Calculated properties

We ran HSE06 hybrid DFT on Ga substituting for Pt in beta-PtO2 (space group Pnnm) (1 in 8) and found that its theoretical max. energy gap near E_F is 1.376 eV, its theoretical energy gap between occupied and unoccupied states is 0.000 eV, its net spin magnetization integrated over the cell is 1 μB and its maximum site-projected spin moment is 0.082 μB. Experiment gives PtO2 (P-3m1) a band gap of 1.8 eV (nanostructure, quoted from Jin et al.).
When Ti substituting for Fe in epsilon-FeSi (space group P213) (25% Ti) is calculated with HSE06 hybrid DFT, the theoretical max. energy gap near E_F is 0.279 eV and the theoretical energy gap between occupied and unoccupied states is 0.279 eV. In the lab, undoped FeSi (B20 cubic chiral, P213) shows a band gap of 0.06 eV (single crystal, electrical resistivity).
When a phosphorus-for-oxygen substitution (PO) in Sn2OF5 (space group No. 12) (1 in 4) is calculated with RS-DDH, the theoretical max. energy gap near E_F is 3.811 eV, the theoretical energy gap between occupied and unoccupied states is 3.811 eV, the net spin magnetization integrated over the cell is 1 μB and the maximum site-projected spin moment is 0.559 μB.
We ran r2SCAN meta-GGA on Fe substituting for Mg in MgAuF5 (space group P-1) (1 in 4) (remark: doubtful: two programs disagree under PBEsol) and found that its theoretical max. energy gap near E_F is 0.864 eV.
When In3Ga3B2As8 (space group No. 6) is calculated with r²SCANh, the theoretical max. energy gap near E_F is 0.527 eV and the theoretical energy gap between occupied and unoccupied states is 0.527 eV.
We ran DFT (PBEsol) on a neutral iodine vacancy (VI) in BaTeI (space group No. 12) (30-atom cell) and found that its theoretical max. energy gap near E_F is 0.370 eV and its theoretical energy gap between occupied and unoccupied states is 0.000 eV.
We ran HSE06 hybrid DFT on a silicon-for-germanium substitution (SiGe) in BGO (Bi4Ge3O12) (1 in 6) and found that its theoretical max. energy gap near E_F is 4.993 eV and its theoretical energy gap between occupied and unoccupied states is 4.993 eV. Measurements on undoped Bi4Ge3O12 (eulytite, I-43d) find a band gap of 4.1 eV (298 K, approximate value).
We ran r²SCAN+D3(BJ)-ATM on Na3AlF6 (space group No. 14) and found that its theoretical max. energy gap near E_F is 7.977 eV and its theoretical energy gap between occupied and unoccupied states is 7.977 eV.
When an antimony-for-selenium substitution (SbSe) (site 3 of 3) in Sr4SSe3 (space group No. 13) (1 in 12) is calculated with GW (G0W0@r²SCAN), the theoretical max. energy gap near E_F is 1.266 eV and the theoretical energy gap between occupied and unoccupied states is 1.143 eV.
We ran HSE06 hybrid DFT on Te substituting for S in KCuS (space group Pnma) (1 in 8) and found that its theoretical max. energy gap near E_F is 3.010 eV and its theoretical energy gap between occupied and unoccupied states is 3.010 eV.
When an antimony-for-germanium substitution (SbGe) in BeHgGeSe4 (space group No. 82) (1 in 5) is calculated with r2SCAN meta-GGA, the theoretical max. energy gap near E_F is 0.797 eV and the theoretical energy gap between occupied and unoccupied states is 0.000 eV.
When a neutral cadmium vacancy (VCd) (site 2 of 2) in Cd4HgTe5 (space group No. 119) (30-atom cell) is calculated with optB88-vdW, the theoretical max. energy gap near E_F is 0.442 eV and the theoretical energy gap between occupied and unoccupied states is 0.000 eV. Experimentally, undoped Cd4HgTe5 (alloy, F-43m) has a band gap of 1.05 eV (300 K, optical transmission).
We ran HSE06 hybrid DFT on Zn substituting for Cu in stannite Cu2CdSiTe4 (space group I-42m) (1 in 8) and found that its theoretical max. energy gap near E_F is 1.076 eV and its theoretical energy gap between occupied and unoccupied states is 0.000 eV.
We ran HSE06 hybrid DFT on a neutral Li interstitial in Sr2AsCl (space group R-3m) (28-atom cell) and found that its theoretical max. energy gap near E_F is 1.946 eV and its theoretical energy gap between occupied and unoccupied states is 0.000 eV.
When Na4BrI3 (space group No. 221) is calculated with DD-RSH-CAM, the theoretical max. energy gap near E_F is 6.021 eV and the theoretical energy gap between occupied and unoccupied states is 6.021 eV.
We ran TM on neutral antisite gallium on the arsenic sublattice (GaAs) (site 2 of 5) in Ga2Al3As5 (space group No. 8) (30-atom cell) and found that its theoretical max. energy gap near E_F is 0.906 eV and its theoretical energy gap between occupied and unoccupied states is 0.000 eV.
We ran HSE06 hybrid DFT on SnClBr (space group No. 62) and found that its theoretical max. energy gap near E_F is 3.399 eV and its theoretical energy gap between occupied and unoccupied states is 3.399 eV.
When a tellurium-for-selenium substitution (TeSe) (site 4 of 4) in InGa3Se4 (space group No. 186) (1 in 24) is calculated with HSE06+D3(BJ), the theoretical max. energy gap near E_F is 1.515 eV and the theoretical energy gap between occupied and unoccupied states is 1.515 eV.
We ran HSE06 hybrid DFT on neutral antisite antimony on the arsenic sublattice (SbAs) (site 2 of 4) in Ga8PAs4Sb3 (space group No. 8) (32-atom cell) and found that its theoretical max. energy gap near E_F is 0.786 eV and its theoretical energy gap between occupied and unoccupied states is 0.786 eV.
We ran DFT (PBEsol) on N substituting for O (next to 2 Ge) in Ba2CuGe2O7 (space group P-421m) (1 in 28) and found that its theoretical max. energy gap near E_F is 1.655 eV and its theoretical energy gap between occupied and unoccupied states is 0.000 eV.
When a tantalum-for-titanium substitution (TaTi) (site 2 of 2) in TiSi3C4 (space group No. 156) (12.5% Ta) is calculated with DD-r²SCANH, the theoretical max. energy gap near E_F is 0.819 eV, the theoretical energy gap between occupied and unoccupied states is 0.000 eV, the net spin magnetization integrated over the cell is 1 μB and the maximum site-projected spin moment is 0.149 μB.
We ran MGGAC on Zn8SSe7 (space group No. 1) and found that its theoretical max. energy gap near E_F is 2.801 eV and its theoretical energy gap between occupied and unoccupied states is 2.801 eV.
We ran r²SCAN+D3(BJ)-ATM on Ga6P5As (space group P31m) and found that its theoretical max. energy gap near E_F is 1.633 eV and its theoretical energy gap between occupied and unoccupied states is 1.633 eV.
When an arsenic-for-nitrogen substitution (AsN) in SbN2F5 (space group No. 71) (1 in 8) is calculated with HSE06+D3, the theoretical max. energy gap near E_F is 3.225 eV and the theoretical energy gap between occupied and unoccupied states is 3.225 eV.
When neutral antisite zinc on the cadmium sublattice (ZnCd) (site 2 of 4) in Cd4HgZnTe6 (space group No. 8) (36-atom cell) is calculated with HSEsol, the theoretical max. energy gap near E_F is 1.134 eV and the theoretical energy gap between occupied and unoccupied states is 1.134 eV.
When a sulfur-for-selenium substitution (SSe) (5-fold site) in BaBiSe3 (space group No. 2) (1 in 18) is calculated with HSE06 hybrid DFT, the theoretical max. energy gap near E_F is 1.480 eV and the theoretical energy gap between occupied and unoccupied states is 1.480 eV. In experiments on undoped BaBiSe3 (orthorhombic BaBiSe3 type, P212121), the band gap is 0.9 eV (powder, 300 K, diffuse reflectance).
When LiNbO3-type MgTiO3 (space group No. 161) is calculated with r²SCANh, the theoretical max. energy gap near E_F is 4.803 eV and the theoretical energy gap between occupied and unoccupied states is 4.803 eV. As measured, MgTiO3 (geikielite, R-3) has a band gap of 3.7 eV.
We ran GW (G0W0@r²SCAN) on neutral antisite gallium on the indium sublattice (GaIn) (site 1 of 4) in In2Ga2P3As (space group No. 1) (32-atom cell) and found that its theoretical max. energy gap near E_F is 1.290 eV and its theoretical energy gap between occupied and unoccupied states is 1.290 eV.
We ran WC on NaCrSe2 (space group No. 164) and found that its theoretical max. energy gap near E_F is 0.742 eV and its theoretical energy gap between occupied and unoccupied states is 0.742 eV.
When a neutral sulfur vacancy (VS) in tavorite LiFeSO4F (space group No. 2) (32-atom cell) is calculated with DFT (PBEsol) (remark: doubtful), the theoretical max. energy gap near E_F is 0.416 eV and the theoretical energy gap between occupied and unoccupied states is 0.083 eV.
We ran HSE06+D3(BJ) on a bromine-for-tellurium substitution (BrTe) in Sb2Se2Te (space group No. 160) (1 in 7) and found that its theoretical max. energy gap near E_F is 0.511 eV and its theoretical energy gap between occupied and unoccupied states is 0.000 eV.
We ran HSE06 hybrid DFT on a carbon-for-germanium substitution (CGe) (site 3 of 5) in SnGe5Si8 (space group No. 44) (1 in 10) and found that its theoretical max. energy gap near E_F is 0.779 eV and its theoretical energy gap between occupied and unoccupied states is 0.779 eV.